With DFT-r2SCAN, we obtain for NaMnO4 in Imma a ΔEf of -1.47 eV/atom. Calculations on Be3AlC2 in P63/mmc with DFT-PBEsol yield a ΔEf of -0.19 eV/atom. Calculations on Sr3Co2O6 in C2/m with r²SCAN+U yield a ΔEf of -2.26 eV/atom. Calculations on NaRuO3 in C2/m with r²SCAN+rVV10 yield a ΔEf of -1.36 eV/atom. With r²SCAN+U, we obtain for CaLu4CoO8 in Pmc21 a ΔEf of -3.38 eV/atom. In experiments on Ca2Al2O5 (phase not stated), the formation enthalpy is -704 kcal/mol (298 K). Calculations on Ca2Al2O5 in Ima2 with DFT-PBE yield a ΔEf of -3.00 eV/atom. When NbC (Fm-3m) is measured, the formation enthalpy is -141 kJ/mol. With DFT-r2SCAN, we obtain for NbC in P63/mmc a ΔEf of -0.62 eV/atom. Experiment gives VO (Fm-3m) a formation enthalpy of -420 kJ/mol (298 K). With r²SCAN+U, we obtain for VO in P63/mmc a ΔEf of -2.10 eV/atom. Calculations on PaCo2Si2 in P4/nmm with DFT-r2SCAN yield a ΔEf of -0.71 eV/atom. With r²SCAN+U, we obtain for NiPO4 in Cmcm a ΔEf of -1.80 eV/atom. Calculations on LuRe2 in Fd-3m with DFT-r2SCAN yield a ΔEf of -0.31 eV/atom. When CsBr (Pm-3m) is measured, the formation enthalpy is -406 kJ/mol (CsCl type). With r²SCAN+rVV10, we obtain for CsCl-type CsBr a ΔEf of -2.06 eV/atom. With DFT-PBE, we obtain for NpPdSn in P-62m a ΔEf of -0.34 eV/atom. Calculations on Cs2TlBiBr6 in Fm-3m with r²SCAN+rVV10 yield a ΔEf of -1.36 eV/atom. With r²SCAN+rVV10, we obtain for Eu2VO4 in I4/mmm a ΔEf of -3.21 eV/atom. In the lab, CsI (Pm-3m) shows a formation enthalpy of -337 kJ/mol (298 K). With r²SCAN+U, we obtain for CsI in Fm-3m a ΔEf of -1.77 eV/atom. With r²SCAN+rVV10, we obtain for Cs4BiH in Cmc21 a ΔEf of -0.44 eV/atom. With DFT-r2SCAN, we obtain for V6WRe in P4/mmm a ΔEf of -0.18 eV/atom. With r²SCAN+U, we obtain for LiCo3Ge2O8 in C2/c a ΔEf of -1.67 eV/atom. Calculations on ZnP2N4 in I-42d with DFT-r2SCAN yield a ΔEf of -0.41 eV/atom. With r²SCAN+rVV10, we obtain for Sr2CdI6 in P-31m a ΔEf of -1.50 eV/atom. Calculations on Cs3Ba2SbBr4 in R-3m with r²SCAN+rVV10 yield a ΔEf of -1.93 eV/atom. With DFT-r2SCAN, we obtain for NaAlGe2As4 in I-4 a ΔEf of -0.17 eV/atom. Calculations on CaCO2(SO4) in C2/c with DFT-r2SCAN yield a ΔEf of -1.98 eV/atom. Experimentally, PtSn (P63/mmc) has a formation enthalpy of -117.2 kJ/mol, or -0.6071 eV/atom (298 K, direct calorimetry). With DFT-PBE, we obtain for niggliite (PtSn) a ΔEf of -0.57 eV/atom. With DFT-PBE, we obtain for NiFe2S6 in Pnnm a ΔEf of -0.41 eV/atom. Calculations on Si2NH7 in P21 with r²SCAN+D4 yield a ΔEf of -0.17 eV/atom. Calculations on Lu3NS3 in P63/m with DFT-r2SCAN yield a ΔEf of -2.12 eV/atom. With DFT-r2SCAN, we obtain for MnFe2Co3 in Cmmm a ΔEf of -0.23 eV/atom. With r²SCAN0, we obtain for YAlF6 in Fm-3m a ΔEf of -4.26 eV/atom. Experiment gives GdNi (Cmcm) a formation enthalpy of -60.6 kJ/mol, or -0.314 eV/atom (powder, direct synthesis calorimetry). With DFT-r2SCAN, we obtain for GdNi in Cmcm a ΔEf of -0.32 eV/atom. Calculations on CaPt in P63/mmc with DFT-r2SCAN yield a ΔEf of -0.97 eV/atom.